Calculated properties

We ran PBE+D3(BJ) on Sn₂PtS₆ (No. 164) and found that its static dielectric constant κ is 16.3.
We ran PBEsol on In₂AlP₂As (No. 8) (-2% uniaxial deformation along [010]) (remark: doubtful) and found that its static dielectric constant κ is 13.7.
When CLYC (caesium lithium yttrium chloride) (external pressure of 6 GPa) is calculated with PBE, the static dielectric constant κ is 7.2.
When LaYO3 (P-3m1) is calculated with r²SCAN, the static dielectric constant κ is 24.0. In the lab, LaYO3 (Pnma) shows a static permittivity of 29 (film, La2O3 and Y2O3 combined 1:1).
We ran PBE on InAl2N3 (Cmc21) and found that its static dielectric constant κ is 10.5.
We ran r²SCAN on ordered Ge₀.₅Si₀.₅O₂ (No. 3) and found that its static dielectric constant κ is 5.2.
We ran PBEsol on half-Heusler titanium cobalt antimonide (No. 216) (-1.2% uniaxial deformation along [110]) and found that its static dielectric constant κ is 30.4.
When GaHF₂ (No. 123) is calculated with PBE (remark: doubtful), the static dielectric constant κ is 26.7.
When Zr₃N₄ (trizirconium tetranitride) (No. 227) is calculated with r²SCAN (remark: doubtful), the static dielectric constant κ is 86.9. In experiments on Zr3N4 (amorphous), the static permittivity is 36 (film, grown by atomic layer deposition).
We ran PBEsol on AgYOS (No. 25) (remark: doubtful) and found that its static dielectric constant κ is 20.8.
We ran PBE on MgTlH3 (Pm-3m) (+2% biaxial strain in the (110) plane) and found that its static dielectric constant κ is 138.9.
We ran PBEsol on wurtzite aluminium arsenide (No. 186) (ε_biax = +3.6% in the (10-10) plane, all other strains zero) (remark: doubtful) and found that its static dielectric constant κ is 12.4. Experimentally, unstrained AlAs (F-43m) has a static permittivity of 10.06 (300 K, derived from the measured refractive index).
When InGaAl2N4 (Cm) is calculated with PBEsol, the static dielectric constant κ is 10.1.
When SiC₇ (No. 215) ((001) in-plane biaxial strain of +2%) is calculated with PBEsol, the static dielectric constant κ is 7.2.
When NaH (Fm-3m) (-1% biaxial strain in the (001) plane) is calculated with PBEsol, the static dielectric constant κ is 9.4.
We ran PBE on YScInN₃ (No. 156) ((0001) in-plane biaxial strain of -3%) and found that its static dielectric constant κ is 43.5.
When ordered Mg₀.₅Zn₀.₅O (No. 166) (ε_biax = +2% in the (0001) plane, all other strains zero) is calculated with PBE, the static dielectric constant κ is 23.0.
We ran PBEsol on ordered Si₀.₂₅Ge₀.₇₅O₂ (No. 71) and found that its static dielectric constant κ is 13.3.
We ran PBE+D3(BJ) on Se (P3121) (+4.5% biaxial strain in the (0001) plane, other dimensions held) (remark: doubtful) and found that its static dielectric constant κ is 17.1. In the lab, unstrained Se (hexagonal, P3121) shows a static permittivity of 8.5 (300 K).
We ran r²SCAN on Mg₂ZnO₃ (No. 164) (-0.5% uniaxial deformation along [0001]) and found that its static dielectric constant κ is 13.3.
We ran r²SCAN on ordered Ge₂.₅Si₀.₅N₄ (No. 82) (strained +2.25% in shear between [100] and [001]) and found that its static dielectric constant κ is 10.6.
We ran r²SCAN+D3(BJ) on AlN (aluminium nitride) (ε_biax = -2.4% in the (10-10) plane, all other strains zero) and found that its static dielectric constant κ is 7.7. Experiment gives unstrained AlN (2H, P63mc) a static permittivity of 8.5.
When MgTiO₃ (magnesium titanium trioxide) (No. 99) is calculated with PBEsol, the static dielectric constant κ is 14.4. Experiment gives MgTiO3 (R-3) a static permittivity of 17.3 (ceramic, microwave, near 10 GHz; sintered at 1350 C from mechanically activated powder).
When ordered AlAs₀.₂₅P₀.₇₅ (No. 215) is calculated with PBE, the static dielectric constant κ is 10.7.
When CuBr-IV (P4/nmm) (+2.25% biaxial strain in the (001) plane, other dimensions held) is calculated with PBE+D3(BJ) (remark: doubtful: a control may not isolate what it is meant to, or may not be quite as described), the static dielectric constant κ is 11.7. Experimentally, unstrained CuBr (zincblende, F-43m) has a static permittivity of 8 (at 3 MHz).
We ran PBE on zinc-blende scandium(III) nitride (external pressure of 4.5 GPa) and found that its static dielectric constant κ is 13.0. In experiments on ScN (Fm-3m), the static permittivity is 29.5 (film, spectroscopic ellipsometry).
We ran PBE on antifluorite Li2Te (Fm-3m) and found that its static dielectric constant κ is 8.6.
We ran PBE on CsCu₃S₂ (No. 164) (-1.5% uniaxial deformation along [1-100]) and found that its static dielectric constant κ is 7.0.
We ran PBE on elemental silicon clathrate VIII (+1.2% uniaxial deformation along [001]) and found that its static dielectric constant κ is 12.1. Experimentally, unstrained Si (diamond, Fd-3m) has a static permittivity of 11.4 (single crystal).
We ran PBEsol on stannite CuZn₂GaS₄ (+1% uniaxial deformation along [001]) (remark: doubtful) and found that its static dielectric constant κ is 9.9.
When vacancy-ordered double perovskite Cs2TeCl6 (Fm-3m) is calculated with PBEsol, the static dielectric constant κ is 7.5.
When K₃ClI₂ (No. 164) is calculated with r²SCAN, the static dielectric constant κ is 5.1.